Calculated properties

Within r2SCAN meta-GGA, cubic InAg4Sc in #216 is found to have a G of 40.6 GPa, a Young's modulus of 107 GPa, a ν of 0.31, a calculated density of 8.54 g/cc, a bulk modulus under hydrostatic loading of 96.1 GPa and a universal anisotropy index (5G_V/GR + KV/KR − 6) of 0.20. Within r2SCAN meta-GGA, tetragonal Au2PtPd9 in #123 is found to have a G of 49.9 GPa, a Young's modulus of 137 GPa, a ν of 0.38, a calculated density of 13.9 g/cc, a bulk modulus under hydrostatic loading of 184 GPa and a universal anisotropy index (5G_V/GR + KV/KR − 6) of 0.92. Within r2SCAN+rVV10, triclinic C9H9Cl2NO in #2 is found to have a G of 4.7 GPa, a Young's modulus of 12.5 GPa, a ν of 0.32, a calculated density of 1.53 g/cc, a bulk modulus under hydrostatic loading of 10.7 GPa and a universal anisotropy index (5G_V/GR + KV/KR − 6) of 5.2. Within r2SCAN meta-GGA, YMg2Ga6 in P6/mmm is found to have a G of 23.1 GPa, a Young's modulus of 61.7 GPa, a ν of 0.34, a calculated density of 5.42 g/cc, a bulk modulus under hydrostatic loading of 56.9 GPa and a universal anisotropy index (5G_V/GR + KV/KR − 6) of 2.6. monoclinic MoTiSb4 in #8 was studied in r2SCAN meta-GGA, where its G equals 67.3 GPa, its Young's modulus equals 164 GPa, its ν equals 0.22, its calculated density equals 7.92 g/cc, its bulk modulus under hydrostatic loading equals 95.8 GPa and its universal anisotropy index (5G_V/GR + KV/KR − 6) equals 0.44. TiV4Ga in Cmmm was studied in r2SCAN meta-GGA, where its G equals 67.5 GPa, its Young's modulus equals 172 GPa, its ν equals 0.27, its calculated density equals 6.12 g/cc, its bulk modulus under hydrostatic loading equals 125 GPa and its universal anisotropy index (5G_V/GR + KV/KR − 6) equals 0.21. orthorhombic BiAu2Ca2 in #65 was studied in r2SCAN+rVV10, where its G equals 23.5 GPa, its Young's modulus equals 61.9 GPa, its ν equals 0.32, its calculated density equals 9.14 g/cc, its bulk modulus under hydrostatic loading equals 55.6 GPa and its universal anisotropy index (5G_V/GR + KV/KR − 6) equals 0.61. Within r2SCAN meta-GGA, LaYO2Se in P21/m is found to have a G of 35.4 GPa, a Young's modulus of 93.0 GPa, a ν of 0.31, a calculated density of 5.53 g/cc, a bulk modulus under hydrostatic loading of 81.4 GPa and a universal anisotropy index (5G_V/GR + KV/KR − 6) of 2.1. rhombohedral BiSr3O6 in #148 was studied in r2SCAN meta-GGA, where its G equals 25.6 GPa, its Young's modulus equals 69.7 GPa, its ν equals 0.36, its calculated density equals 5.40 g/cc, its bulk modulus under hydrostatic loading equals 83.8 GPa and its universal anisotropy index (5G_V/GR + KV/KR − 6) equals 0.10. tetragonal IrY5Te4 in #139 was studied in r2SCAN+rVV10, where its G equals 36.4 GPa, its Young's modulus equals 92.0 GPa, its ν equals 0.26, its calculated density equals 6.81 g/cc, its bulk modulus under hydrostatic loading equals 65.0 GPa and its universal anisotropy index (5G_V/GR + KV/KR − 6) equals 1.0. monoclinic ordered Mg0.5Hg0.5S in #8 was studied in r2SCAN meta-GGA, where its G equals 17.1 GPa, its Young's modulus equals 46.7 GPa, its ν equals 0.37, its calculated density equals 4.94 g/cc, its bulk modulus under hydrostatic loading equals 58.5 GPa and its universal anisotropy index (5G_V/GR + KV/KR − 6) equals 0.19. tetragonal CoSc2 in #140 was studied in r2SCAN meta-GGA, where its G equals 12.1 GPa, its Young's modulus equals 34.5 GPa, its ν equals 0.42, its calculated density equals 4.40 g/cc, its bulk modulus under hydrostatic loading equals 74.5 GPa and its universal anisotropy index (5G_V/GR + KV/KR − 6) equals 20. monoclinic Pt2Mg3Ca2 in #12 was studied in r2SCAN meta-GGA, where its G equals 27.9 GPa, its Young's modulus equals 72.2 GPa, its ν equals 0.29, its calculated density equals 5.79 g/cc, its bulk modulus under hydrostatic loading equals 57.7 GPa and its universal anisotropy index (5G_V/GR + KV/KR − 6) equals 0.39. α-GaAgO2 in #166 was studied in r2SCAN meta-GGA, where its G equals 48.4 GPa, its Young's modulus equals 132 GPa, its ν equals 0.36, its calculated density equals 7.27 g/cc, its bulk modulus under hydrostatic loading equals 157 GPa and its universal anisotropy index (5G_V/GR + KV/KR − 6) equals 7.7. Experimentally, GaAgO2 (R-3m) has a bulk modulus of 172 GPa (delafossite, powder, high-pressure X-ray diffraction). Within r2SCAN+U, α-VO4Te is found to have a G of 52.2 GPa, a Young's modulus of 128 GPa, a ν of 0.23, a calculated density of 5.23 g/cc, a bulk modulus under hydrostatic loading of 73.4 GPa and a universal anisotropy index (5G_V/GR + KV/KR − 6) of 0.49. Within r2SCAN meta-GGA, Nb2Si in Pnma is found to have a G of 112 GPa, a Young's modulus of 282 GPa, a ν of 0.26, a calculated density of 7.18 g/cc, a bulk modulus under hydrostatic loading of 197 GPa and a universal anisotropy index (5G_V/GR + KV/KR − 6) of 0.33.